At the r2SCAN meta-GGA level, the (10-11) surface of Na2GeTeO6 (P-31c) (ending in O over Na, from the bulk band edges) shows a valence band maximum below the vacuum level of 7.16 eV.
According to r2SCAN+rVV10 with HSE06 band edges, a F_Se center in SiSeS (C2/m, #12) has an emission FWHM at 300 K for electron capture in charge state +1 of 0.50 eV.
According to HSE06 hybrid DFT, Cl on O's site in CsOH·3H2O (P21/c) (site 4e at 0.0 0.71 0.1) has a charge-state transition level (1+/1-) referenced to the VBM of 4.40 eV and a charge-state transition level (1+/1-) under the CBM of 2.11 eV.
According to r2SCAN with HSE06 band edges, a Cl_O center in AlSiO3 (P-31m, #162) has a number of singly occupied orbitals in the +1 charge state of 0.00, a number of singly occupied orbitals in the 0 charge state of 1 and a number of singly occupied orbitals in the -1 charge state of 0.00.
According to HSE06 hybrid DFT, the CaGeSiO5(100) surface (C2/c, #15) (top layer O, then O and CaGeSiO, from the bulk band edges) has a valence band maximum below the vacuum level of 8.12 eV.
According to r2SCAN with HSE06 band edges, a V_Ge center in Ag3Sn2Ge3P6 (I-43m, #217) (in the growth that favours it most) (remark: further charges may be stable) has a midgap formation energy of 1.06 eV.
According to r2SCAN+rVV10, NiS2 (R-3m, #166) has a volume of 18.6 Å^3/atom. When NiS2 (Pa-3) is measured, the volume is 15.32 Å³/atom (295 K, diffraction).
According to r2SCAN meta-GGA, the epsilon1-Cu3Ge(010) surface (top layer a half layer of Cu, then CuGe) has a specific surface energy of 1.26 J/m².